When In7P5As2 in #44 (Imm2 chemical order, 43% hetero-pairs) is calculated with PBE+D3, the average volume per atom is 27 Å^3/atom.

We ran non-SCC DFTB (tight binding) on silicon(IV) oxide (SiO2) in #181 (+3% [1-100] uniaxial strain) and found that its average volume per atom is 13 Å^3/atom. As measured, unstrained SiO2 (P6222) has a volume of 13.23 Å³/atom (diffraction).

When TiMoN2 in P4/mmm is calculated with LDA, the average volume per atom is 9 Å^3/atom.

We ran GGA-PBE on B2S2Te in #109 and found that its average volume per atom is 17 Å^3/atom.

We ran GGA-PBE on antiperovskite Sc3BIn in #221 and found that its average volume per atom is 21 Å^3/atom. As measured, it has a volume of 18.96 Å³/atom (diffraction).

When RuCoNi2Si8 in P2/m (-1% biaxial strain in the (001) plane) is calculated with PET-OMat-S (machine-learned potential), the average volume per atom is 14 Å^3/atom.

We ran PET-OMat-S+D3(BJ) (machine-learned potential) on HScO2 in Pa-3 and found that its average volume per atom is 9 Å^3/atom.

We ran GGA-PBEsol on GdRu4Ga8 in #139 (-1.5% isotropic strain within the (001) plane) and found that its average volume per atom is 15 Å^3/atom.